First-principles data

We ran r²SCAN on AlTaO$_4$ (F-43m) and found that its cell volume per atom is 23.6 Å3/atom. As measured, AlTaO4 (C2/m) has a volume of 11.73 Å³/atom (diffraction).

We ran diffusion Monte Carlo on cohesion (with LDA's fixed nodes) on K$_3$La(AsO$_4$)$_2$ (P2$_1$) and found that its cohesive energy E$_{coh}$ from diffusion quantum Monte Carlo is 4.85 eV atom⁻¹.

We ran HSEsol on BeAl2Se4 (I-4) and found that its calculated band-gap energy is 3.14 eV.

We ran GGA-PBE on Cs2FeF6 (I4/mmm) and found that its maximum local moment m$_{max}$ is 1.59 μB and its net magnetization is 0.12 T.

When half-Heusler TiIrSn is calculated with r²SCAN, the elastic shear modulus is 42 GPa and the tensile modulus is 116 GPa.

We ran r²SCAN on CsPrZnTe$_3$ (Cmcm) and found that its formation energy from the elements is -1.32 eV atom⁻¹.

When Li$_4$P$_4$O$_8$N$_4$H$_4$·4H$_2$O (P-1) is calculated with r²SCAN, the formation energy from the elements is -1.49 eV atom⁻¹.

When Rb$_3$CuC$_4$ (R-3m) is calculated with r²SCAN, the r2SCAN-calculated ε$_{inf}$ is 2.86.

We ran r²SCAN on BaRe$_2$Ir$_4$P$_2$ (P4/mmm) and found that its cell volume per atom is 17.3 Å3/atom.

When WReCo2B2 (Pmn21) is calculated with r²SCAN, the cell volume per atom is 9.9 Å3/atom.

We ran GGA-PBE on Cs$_2$Hf$_4$O$_9$ (R-3m) and found that its magnetic moment is 0.00 μB/atom.

When NaScIn$_2$F$_6$ (Fm-3m) is calculated with r²SCAN, the magnetic moment is 0.00 μB/atom.

When CsIrSe$_2$ (R-3m) is calculated with GGA-PBE, the cell volume per atom is 26.0 Å3/atom.

We ran r²SCAN on Ta4MnB5 (Cmcm) and found that its formation energy from the elements is -0.77 eV atom⁻¹.

We ran HSE on VO2 (P21/c) and found that its calculated band-gap energy is 2.17 eV. When it is measured, the optical gap is 0.6 eV (monoclinic M1, insulating phase).

We ran r2SCAN+rVV10 on Cs$_3$Zn$_4$Sb$_5$O$_{18}$ (P-1) and found that its D$_{calc}$ is 5.54 g cm⁻³, its E$_{hull}$ (compound itself excluded from the hull) is 55 meV per atom and its cohesive energy per atom is 4.17 eV atom⁻¹.

We ran r2SCAN with spin-orbit coupling in second variation on CrIBr$_2$ (C2/m) and found that its orbital magnetic moment of the most magnetic atom (r2SCAN) is 0.030 μB.

When TlBa2NbO6 (R-3) is calculated with r2SCAN+rVV10, the D$_{calc}$ is 7.49 g cm⁻³, the E$_{hull}$ (compound itself excluded from the hull) is -32 meV per atom and the cohesive energy per atom is 5.74 eV atom⁻¹.

We ran HSE on Cs$_3$Co$_2$O$_5$ (P1) and found that its bandgap calculated with the HSE06 hybrid functional is 2.64 eV.

When TbNiGe2 (Cmcm) is calculated with GGA-PBE, the elastic shear modulus is 42.4 GPa and the tensile modulus is 111 GPa.

We ran r2SCANh on SnAs$_2$O$_7$ (P2$_1$2$_1$2$_1$) and found that its cell volume per atom is 15.2 Å3/atom.

We ran r2SCAN+U on RbCr$_2$F$_6$ (I-4m2) and found that its formation energy from the elements is -2.94 eV atom⁻¹.

When Pb2MnReO6 (P2/c) is calculated with r2SCAN+U, the formation energy from the elements is -1.69 eV atom⁻¹.

We ran r²SCAN on Cs$_3$Cr$_3$Bi$_7$Sb$_2$ (P1) and found that its magnetic moment is 0.00 μB/atom.